Simulation summary

Li5TiAs3 (space group P21/c) by HSE06 → calculated minimum direct band gap 1.65 eV, ρ_calc 3.08 g cm⁻³, signed distance to the hull of all other phases (positive above) -13 meV atom⁻¹
ZnIn2SnP4 (space group I-4) by HSE06 → calculated minimum direct band gap 1.46 eV, calculated band gap with SOC 1.42 eV
MgB₂O₄ (space group Pbcn, no. 60) by HSE06 → calculated minimum direct band gap 7.34 eV
Ba₂SiSe₃S (space group P2₁/m, no. 11) by HSE06 → calculated minimum direct band gap 3.38 eV
Cu₃AsSe₂S₂ (space group C2, no. 5) by HSE06 → calculated minimum direct band gap 0.37 eV, calculated band gap with SOC 0.23 eV
GeSe (space group R3̄m, no. 166) by HSE06 → calculated minimum direct band gap 0.40 eV; vs experiment: GeSe (orthorhombic layered, Pnma): smallest direct gap 1.21 eV (300 K, photoreflectance)
Ba2Sr2Bi2O (space group I4/mmm) by r²SCAN+rVV10 → calculated minimum direct band gap 0.76 eV
chalcopyrite ZnSiAs₂ (space group I4̄2d, no. 122) by HSE06 → calculated minimum direct band gap 1.74 eV, calculated band gap with SOC 1.67 eV; vs experiment: smallest direct gap 2.13 eV (300 K, A transition, electroreflectance), band gap 1.7 eV
BaSCl (space group Immm, no. 71) by HSE06 → calculated minimum direct band gap 3.43 eV
LaAgZnAs₂ (space group P2₁/m, no. 11) by HSE06 → calculated minimum direct band gap 0.69 eV
Na₄Ba₃P₄ (space group Immm, no. 71) by HSE06 → calculated minimum direct band gap 1.07 eV
Sr₂MgP₂ (space group Cmc2₁, no. 36) by HSE06 → calculated minimum direct band gap 2.21 eV, calculated band gap with SOC 1.96 eV
SrAg₂S₂ (space group P3̄m1, no. 164) by HSE06 → calculated minimum direct band gap 1.85 eV
ordered MgGe₀.₅Si₀.₅N₂ (space group Pc, no. 7) by HSE06 → calculated minimum direct band gap 5.12 eV
Mg2Ge3O8 (space group C2/m) by HSE06 → calculated minimum direct band gap 5.60 eV, calculated band gap with SOC 5.32 eV
Ba(BrO₃)₂ (space group Fdd2, no. 43) by HSE06 → calculated minimum direct band gap 6.28 eV